- pyrophanite (MnTiO3) in R-3: BEEF-vdW, with its ensemble's spread heat of formation -2.50 eV atom⁻¹ [measured: formation enthalpy -1355.6 kJ/mol, or -2.81 eV/atom (298 K)]
- Heusler AlCo2Ti: PBE+D3 mean atomic volume 12.0 Å³/atom
- rock-salt calcium monoselenide in Fm-3m: revTPSS transverse optical phonon frequency at the Γ point 179 cm-1 [measured: zone-centre TO phonon 168 cm⁻¹]
- rubidium hexafluorozirconate in P-3m1: revPBE (remark: the highest polar mode's) transverse optical phonon frequency at the Γ point 458 cm-1
- zinc-blende ZnS in F-43m: vdW-DF3-opt2 aggregate shear modulus 33.3 GPa, Young's modulus (isotropic average) 86.9 GPa, Poisson's ratio (polycrystalline average) 0.305, c11 101 GPa, c12 60.8 GPa, c13 60.8 GPa [measured: shear modulus 31.5 GPa (sphalerite, 298 K, isotropic average), Young's modulus 74.5 GPa (zinc blende), Poisson's ratio 0.29 (sphalerite, CVD material), C11 104.6 GPa (zincblende, 300 K), C12 65 GPa (sphalerite, single crystal, 298 K)]
- Pb4V2O4(Se2O5)(SeO3)4 in Fdd2, on the r2SCAN structure: HISS calculated bandgap energy 4.10 eV
- alpha-WB in I41/amd: r2SCAN+D4 aggregate shear modulus 226 GPa, Young's modulus (isotropic average) 563 GPa, Poisson's ratio (polycrystalline average) 0.245, c11 610 GPa, c12 246 GPa, c13 244 GPa [measured: WB (β, orthorhombic Bf CrB-type, Cmcm): Young's modulus 608 GPa]
- monazite-type lead(II) chromate: DFT-HSE06 length of lattice vector a 6.844 Å, b 7.512 Å, lattice constant c 8.826 Å, lattice angle β 126.51 degrees [measured: b = 7.41, c = 6.779 Å (monazite-type monoclinic, 300 K, P21/n setting, powder XRD, on the paper's own axes)]
- B2Bi4O9 in P21/c: HSE06, corrected for spin-orbit coupling heat of formation -1.49 eV atom⁻¹
- B27 iron monoboride: DFT-HSE06 spin moment at the Fe site 2.99 Bohr magnetons [measured: ordered moment 1.1 μB (for Fe, 4 K, magnetisation)]
- chalcopyrite CuInSe2 in I-42d: AM05 c33 79.0 GPa, c44 33.1 GPa, c66 32.9 GPa
- calcium tetraborate in P21/c: PET-OMATPES (a learned potential that was trained on r2SCAN), at its own relaxed structure and not DFT's mean atomic volume 9.9 Å³/atom